formula, symmetry, measured, theory, net magnetization [Bohr magnetons per atom]
Zn4MnZr, "F-43m, no. 216", -, SCAN+rVV10, 0.21
TaRuO4, "I41md, no. 109", -, PBEsol, 0.11
L12 Pd3Fe, -, saturation moment per atom 1.09 μB (experimental moment per formula unit), r2SCAN, 1.10
FeN2, "Pnnm, no. 58", -, PBEsol+SOC, 0.02